formula; symmetry; system; theory; bulk modulus K [GPa]; experimental value
ordered K₀.₅Na₀.₅BeF₃; P2₁; -; r²SCAN; 30; -
GdHfRe₄; P6₃mc; -; r²SCAN; 240; -
Ba₄MgO₅; Cmc2₁; -; r²SCAN; 49; -
Rh2MnIn; Fm-3m; -; r²SCAN; 173; -
TbCoBeSi; Cmcm; -; GGA-PBE; 116; -
PbHgF4; R-3m; -; r²SCAN; 89; -
RbTlO₂; R-3m; -; r²SCAN; 83; -
gamma-LiFeO₂; I4₁/amd; -; r²SCAN+U; 140; LiFeO2 (disordered rock salt, Fm-3m): bulk modulus 152.8 GPa (300 K, synchrotron powder XRD)
PdAg₂Bi₃; P6₃/mcm; -; r²SCAN; 70; -
CaRh₂Zn₃; P6/mmm; -; r²SCAN; 110; -
MgMnPd2Te2; P-4m2; -; r²SCAN; 86; -
YSc₂B₆; P6/mmm; -; r²SCAN; 185; -
RbNaTe; P4/nmm; -; GGA-PBE; 16; -
Re₄BC; P-6m2; -; r²SCAN; 400; -
YPtAs; P63/mmc; -; r²SCAN; 122; -
TlAl2AsO6; Cmcm; -; r²SCAN+rVV10; 84; -
MoOsSi; Pnma; non-spin-polarized; r²SCAN; 283; -
NaNi₄P₃; P4/mmm; -; r²SCAN; 144; -
Th₂VS₅; Pbam; -; r²SCAN; 82; -
KIr₂Sb₂; I4/mmm; -; r²SCAN; 47; -
Ti₂TaRu₄Si; P4/mmm; -; r²SCAN; 256; -
hexagonal WO₃; P6/mmm; -; r²SCAN; 194; WO3 (P21/c): bulk modulus 27 GPa
Co₃O₅(OH); Pmn2₁; -; r²SCAN; 243; -
Ba₂GdWO₆; Fm-3m; -; r²SCAN; 150; -
VRuRhZn; P4/nmm; -; r²SCAN; 242; -
U₂O₃Cl₄; C2/m; -; r²SCAN+rVV10; 41; -
Heusler Ni₂MnSb; Fm-3m; -; r²SCAN; 149; -
Sc6ZnAlN2; Fm-3m; -; r²SCAN; 115; -
TlAl₅Cr₂O₁₂; R-3; -; r²SCAN+rVV10; 75; -
TaIrSi; Pnma; -; r²SCAN; 279; -
TmPd₅In₄; R-3m; -; GGA-PBE; 112; -
A15 Mo₃Sn; -; -; GGA-PBE; 216; -